CdHg2Zn2S5 (No. 44)
functional: r²SCAN
directionally averaged hole effective mass (harmonic mean): 0.312 m_0

Li2YScSe2S2 (No. 10)
functional: BLYP
atomic volume: 21.8 Å³/atom

wurtzite ZnSe, under biaxial strain of +2% in the (11-20) plane
functional: GGA-PBEsol
lowest optical-branch frequency at the BZ center (negative for an imaginary mode): 56.49 cm⁻¹
Tr(κL)/3 at 300 K: 14.29 W/m·K
in-plane (⊥ c) lattice thermal conductivity at 300 K: 14.12 W/m·K
κL along the c axis at 300 K: 14.65 W/m·K
mean κ_lat of the monoisotopic crystal at T = 300 K: 14.98 W/m·K
lab value: unstrained ZnSe (F-43m): thermal conductivity 18 W/(m K) (polycrystal, CVD), thermal conductivity 0.19 W/(cm K) (298 K)

HfCu (No. 129)
functional: DFT-LDA
remark: doubtful: it includes the strain energy of another functional's geometry
formation energy per atom: -0.15 eV/atom

ZrSi2C3 (Pmm2)
functional: PET-MAD-S 1.6 (machine-learned potential)
VRH shear modulus G: 77.22 GPa
VRH-averaged elastic modulus E: 202.6 GPa
Hill-averaged Poisson ratio: 0.312
polycrystalline longitudinal sound velocity: 8.238 km s⁻¹
isotropic aggregate VS: 4.308 km s⁻¹
Debye temperature from elastic constants: 623.3 K

Sc2GeSe (R-3m)
functional: SevenNet-l3i5 (machine-learned potential)
remark: without LO-TO splitting
maximum zone-center phonon frequency (no LO-TO splitting): 183 cm⁻¹

W4Cu (I4/mmm)
functional: r²SCAN
ρ_calc: 17.53 g/cm3
⟨dNN⟩: 2.677 angstrom
a: 3.215 angstrom
lattice parameter c: 14.65 angstrom
avg. NN distance at the Cu site (14 neighbors): 2.848 angstrom

hcp Ni (No. 194), strained +4.5% in shear between [1-100] and [11-20]
functional: LDA (VWN)
total magnetic moment per atom: 0.61 Bohr magnetons per atom
lab value: unstrained Ni (fcc, Fm-3m): saturation moment per atom 0.606 μB (0 K)

ordered Cd0.75Hg0.25Te (No. 160)
functional: PBEsol+D3(BJ)
atomic volume: 33.3 Å³/atom

ZnWO4 (No. 88)
functional: GGA-PBEsol
remark: doubtful: it relaxed to a cell whose proportions differ from the given one's by over 8%
atomic volume: 10.9 Å³/atom
lab value: ZnWO4 (P2/c): volume 11.07 Å³/atom (293 K, diffraction)

LaMo2Si2C (No. 123)
functional: vdW-DF-cx
formation energy per atom: -0.54 eV/atom

HgPbSe (No. 156)
functional: GGA-PBEsol
second-order elastic constant C44: 16.89 GPa
Hill-averaged Poisson ratio: 0.288
polycrystalline longitudinal sound velocity: 2.056 km s⁻¹
isotropic aggregate VS: 1.121 km s⁻¹
Debye temperature from elastic constants: 122.2 K

ordered Cs0.5Li0.5I (No. 71)
functional: r²SCAN+D3(BJ)-ATM
computed bandgap energy: 4.39 eV

Mg2BeHgZn2Te6 (C2), +6.75% shear strain between [100] and [010]
functional: GGA-PBEsol
remark: doubtful
static k value: 11.6

Hf2TiN (P63/mmc)
functional: HSE
remark: without LO-TO splitting
maximum zone-center phonon frequency (no LO-TO splitting): 510 cm⁻¹

2H-SnS2 (P-3m1), +0.8% uniaxial strain along [11-20]
functional: HSE06+D3(BJ)
atomic volume: 21.8 Å³/atom